Calculated properties

When AuCl₃ (P2₁/c) is calculated with r2SCANh, the formation energy per atom is -0.4 eV/atom. In the lab, it shows a formation enthalpy of -115.06 kJ/mol (298 K).
When rock-salt BaS (Fm-3m) is calculated with HSEsol, the theoretical band gap is 3.0 eV. In experiments on BaS (Fm-3m), the band gap is 3.81 eV (an indirect gap, at an unstated temperature).
We ran B3LYP on BaMn2As2 (I4/mmm) and found that its Debye characteristic temperature is 229 K. As measured, it has a Debye temperature of 246 K (tetragonal ThCr2Si2-type, calorimetric, low-temperature heat capacity).
We ran optB86b-vdW on UB₂ (P6/mmm) and found that its spin contribution to the U magnetic moment is 0.00 μB.
We ran PBE0 on cubic perovskite CsCaCl₃ (Pm3̄m) and found that its volume per atom is 32 A^3/atom.
We ran r2SCAN0 on Ca4GdO(BO3)3 (Cm) and found that its theoretical direct gap Eg^dir is 7.27 eV.
When Ba4Ge3S9Cl2 (P63) (on the r2SCAN+rVV10 structure) is calculated with GLLB-SC, the theoretical direct gap Eg^dir is 4.58 eV. In the lab, Ba4Ge3S9Cl2 (P63) shows a band gap of 2.91 eV (hexagonal).
When Ta₄AlC₃ (P6₃/mmc) is calculated with optB88-vdW, the bulk modulus B0 is 238 GPa. In the lab, it shows a bulk modulus of 261 GPa (high-pressure X-ray diffraction).
When pyrite-type RuS₂ is calculated with r2SCANh, the volume per atom is 15 A^3/atom. When it is measured, the volume is 14.72 Å³/atom (diffraction).
We ran QSGW with the vertex on Bi₃O₄Cl (C2/c) (structure relaxed at the r²SCAN level) and found that its theoretical direct gap Eg^dir is 4.75 eV.
We ran vdW-DF-cx on TaCl₄ (C2/m) and found that its unit-cell parameter a is 11.930 Å, its unit-cell parameter b is 6.737 Å, its unit-cell edge length c is 8.311 Å and its interaxial angle β is 131.63 deg. Experimentally, it has a = 11.898, b = 6.775, c = 8.145 Å (diffraction cell quoted from ICSD 402406, on the paper's own axes).
We ran BLYP on sylvanite AgAuTe₄ and found that its unit-cell parameter a is 9.336 Å, its unit-cell parameter b is 5.043 Å, its unit-cell edge length c is 10.512 Å and its interaxial angle β is 123.93 deg. As measured, AgAuTe4 (P2/c) has b = 4.478 Å (X-ray structure refinement, on the paper's own axes).
When MnP-type PtGe is calculated with r²SCAN, the unit-cell parameter a is 5.777 Å, the unit-cell parameter b is 3.712 Å and the unit-cell edge length c is 6.125 Å. As measured, PtGe (Pnma) has a = 5.732, b = 3.701, c = 6.088 Å (diffraction, on the paper's own axes).
We ran BLYP on C14 YOs₂ (P6₃/mmc) and found that its total magnetic moment per atom is 0.0 μB/atom.
When fcc Sr is calculated with PBEsol, the volume per atom is 52 A^3/atom. In the lab, it shows a volume of 56.32 Å³/atom (diffraction).
When CeVO₄ (I4₁/amd) is calculated with r2SCANh, the bulk modulus B0 is 121 GPa. Experimentally, it has a bulk modulus of 125 GPa (zircon, powder, 300 K, high-pressure synchrotron XRD).